We ran r²SCAN on Ca₃O₂ (No. 11) and found that its volumetric mass density is 2.66 g cm⁻³, its E_coh is 4.92 eV per atom and its N(EF) is 0.22 per eV per atom. When TiMnRuGe (I-4m2) is calculated with r²SCAN, the volume is 14 A^3/atom. We ran r2SCAN+U on MnInO₂(BO₃) (No. 2) and found that its maximum local moment m_max is 2.54 μ_B, its saturation magnetic polarisation Js is 0.00 T and its energy change from FM to the most stable non-FM ordering is -1 meV per magnetic atom. When lithium scandium oxide (No. 141) is calculated with diffusion Monte Carlo on cohesion (with LDA's fixed nodes, against r2SCAN), the DMC correction to E_coh is 0.00 eV per atom. When Ca₂AlVO₆ (No. 9) is calculated with r²SCAN, the volumetric mass density is 4.06 g cm⁻³, the E_hull (compound itself excluded from the hull) is 55 meV atom⁻¹ and the E_coh is 6.05 eV per atom. We ran r²SCAN on Fe₆Cu₂Al (No. 148) and found that its elastic shear modulus is 67 GPa and its E-modulus is 175 GPa. When Cr₃NiB₆ (No. 38) is calculated with r²SCAN, the ΔHf is -0.3 eV per atom. In experiments on Pa (I4/mmm), the volume is 24.94 Å³/atom (diffraction). We ran r²SCAN on protactinium metal (No. 223) and found that its volume is 24 A^3/atom.